DFT results

MACE-MPA-0 (machine-learned potential) predicts that vysotskite (palladium(II) sulfide) in P4$_{2}$/m (pressure: 6 GPa) has a mean atomic volume of 17.2 Å³/atom. When PdS (P42/m) at ambient pressure is measured, the volume is 17.07 Å³/atom (diffraction).

PET-OMat-S (machine-learned potential) predicts that Ag$_{4}$AuNiSn$_{2}$ in P$\bar{4}$m2 has a C44 of 22.24 GPa.

DFT-PBEsol gives MgScLuO$_{4}$ in I4mm a hole effective mass m$_{h}$* harmonically averaged over directions of 1.176 mₑ.

DFT-PBEsol gives ZnGeCSe in I2$_{1}$2$_{1}$2$_{1}$ a longest Ge bond length in the first coordination shell of 1.961 Å.

DFT-PBE predicts that RuCoAl$_{2}$ in P4/mmm (remark: doubtful: it includes the strain energy of another functional's geometry) has a formation enthalpy of -0.61 eV per atom.

DFT-PBEsol predicts that Li2Cd2NAs in R3m (at 10 GPa) has an a-axis length of 3.966 Å, a length of lattice vector c of 19.13 Å, a calculated density of 6.265 g cm⁻³, a mean NN distance of 2.258 Å, a shortest center-to-vertex distance in the N coordination polyhedron of 2.035 Å and a longest N bond length in the first coordination shell of 2.391 Å.

r²SCAN+D3(BJ) predicts that tiemannite (mercuric selenide) has a mean atomic volume of 29.2 Å³/atom. When HgSe (F-43m) is measured, the volume is 28.15 Å³/atom (diffraction).

DFT-PBEsol predicts that ordered Sn$_{0.25}$Ge$_{0.25}$Si$_{0.5}$O$_{2}$ in Imm2 has a polycrystalline shear wave velocity of 4.810 km/s and a Debye temperature from elastic wave velocities of 756.8 K.

MEAM (force field) gives Fe$_{5}$Mn$_{3}$ in Im$\bar{3}$m an arithmetic mean of the Voigt and Reuss shear moduli of 77.89 GPa, an isotropic Young's modulus in the Voigt–Reuss–Hill (VRH) scheme of 201.0 GPa, a C11 of 221.2 GPa, a C12 of 129.2 GPa, a C44 of 110.9 GPa and a ν$_{VRH}$ of 0.290.

PBE+D3(BJ) predicts that ordered TaWSe$_{2.5}$Te$_{1.5}$ in P3m1 has an a-axis length of 3.407 Å, a length of lattice vector c of 26.30 Å, a calculated density of 9.466 g cm⁻³ and a mean NN distance of 2.634 Å.

DFT-PBEsol predicts that Ba$_{2}$RuTaO$_{6}$ in Fm$\bar{3}$m has an a-axis length of 8.050 Å, a calculated density of 8.311 g cm⁻³, a mean NN distance of 2.167 Å, a shortest center-to-vertex distance in the Ru coordination polyhedron of 2.032 Å and a longest Ru bond length in the first coordination shell of 2.032 Å.

DFT-PBE gives rutile cobalt difluoride a bulk modulus B of 103 GPa. In experiments on it, the bulk modulus is 104 GPa (at room temperature, by x-ray diffraction under pressure).

DFT-PBEsol gives RhPt in R$\bar{3}$m (shear strain of +1.12% between the [0001] and [11$\bar{2}$0] directions) a mean NN distance of 2.707 Å, a shortest center-to-vertex distance in the Rh coordination polyhedron of 2.707 Å and a longest Rh bond length in the first coordination shell of 2.732 Å.

optB88-vdW gives B$_{2}$NAs in Cmm2 a mean atomic volume of 14.2 Å³/atom.

MACE-MPA-0+D3(BJ) (machine-learned potential) gives La2ScInO6 in P21/c (+1.12% shear strain between [010] and [001]) an E$_{strain}$ of 0.380 meV per atom and a shear stress τ of 0.793 GPa.

DFT (LDA) predicts that InAlZnO$_{4}$ in R3m has a mean atomic volume of 10.9 Å³/atom.